Simulation summary

- CuIn2O4 (I41/amd): HSE06 largest single-site spin moment (m_max) 0.813 Bohr magnetons
- CoAu3 (Pm-3m, cubic): PBEsol largest single-site spin moment (m_max) 1.799 Bohr magnetons
- CrPSe4 (C2/m, monoclinic): LDA largest single-site spin moment (m_max) 3.170 Bohr magnetons
- Rb2CrF6 (Fm-3m, cubic): LAK largest single-site spin moment (m_max) 2.075 Bohr magnetons
- Fe2AsI (P4mm, tetragonal): HSEsol largest single-site spin moment (m_max) 3.044 Bohr magnetons
- CsCrAsPTe7 (P1): LDA largest single-site spin moment (m_max) 2.812 Bohr magnetons
- RhCuF8 (Imm2, orthorhombic): r2SCAN+rVV10 largest single-site spin moment (m_max) 0.892 Bohr magnetons
- K2MgMnF6(1 1 0) surface (C2/m, monoclinic), film 9.3 angstroms in thickness: LDA largest single-site spin moment (m_max) 4.856 Bohr magnetons
- CsCrAs2Te7 (C2, monoclinic): SCAN largest single-site spin moment (m_max) 3.151 Bohr magnetons
- Bi2InSbS2Te4, Pb substituting for Bi (site 2 of 2) in a sheet, 1 in 4: r²SCAN largest single-site spin moment (m_max) 0.075 Bohr magnetons
- EuPb3Te4 (Pm-3m), Sb substituting for Te (next to 6 Pb), 12.5% Sb: PBE largest single-site spin moment (m_max) 6.508 Bohr magnetons
- MnGa2O4 (Fd-3m, cubic): PBE largest single-site spin moment (m_max) 4.373 Bohr magnetons; vs measured: ordered moment 3.6 μB (cubic, for Mn, 4.2 K)
- Li2CoTiO4(0 1 0) surface (C2/m, monoclinic), film 7.4 angstroms in thickness: r²SCAN largest single-site spin moment (m_max) 2.528 Bohr magnetons
- FeCoP2S6 (C2, monoclinic), atomically thin sheet, 1 layer thick: rev-vdW-DF2 largest single-site spin moment (m_max) 3.068 Bohr magnetons
- 4H-GeC (P6_3mc, hexagonal), neutral C vacancy (site 1 of 2), -2% biaxial strain in the (0001) plane, 32-atom supercell: LDA largest single-site spin moment (m_max) 0.000 Bohr magnetons
- VInB2O6 (R-3, rhombohedral): PBE+U largest single-site spin moment (m_max) 1.861 Bohr magnetons
- GeSb2Se2Te2, P substituting for Te (3-fold site) in a sheet, 1 in 8: HSE06 largest single-site spin moment (m_max) 0.169 Bohr magnetons
- GaAlAs2 (P1, triclinic), neutral Al vacancy (site 2 of 3), periodic cell with 24 atoms: MS2 largest single-site spin moment (m_max) 0.137 Bohr magnetons
- spinel FeCr2S4 (Fd-3m, cubic): HSE03 largest single-site spin moment (m_max) 3.370 Bohr magnetons; vs measured: ordered moment 4.2 μB (powder, for Fe, neutron diffraction)
- MnFeTe2(10-10) surface (P-3m1, trigonal), film 10.8 angstroms in thickness: PBE largest single-site spin moment (m_max) 3.619 Bohr magnetons
- ilmenite NiTiO3: PBEsol largest single-site spin moment (m_max) 1.485 Bohr magnetons; vs measured: ordered moment 2.2 μB (trigonal, for Ni, 4.2 K)
- CrSBr (Pmmn, orthorhombic), atomically thin sheet, 2 layers thick: r2SCAN+rVV10 largest single-site spin moment (m_max) 3.013 Bohr magnetons
- HfVO4 (P21), (001) surface, 9.9 Å film: HSE06 largest single-site spin moment (m_max) 0.844 Bohr magnetons
- WHfMoReSe8 (Pmm2, orthorhombic): PBE (remark: doubtful) largest single-site spin moment (m_max) 0.146 Bohr magnetons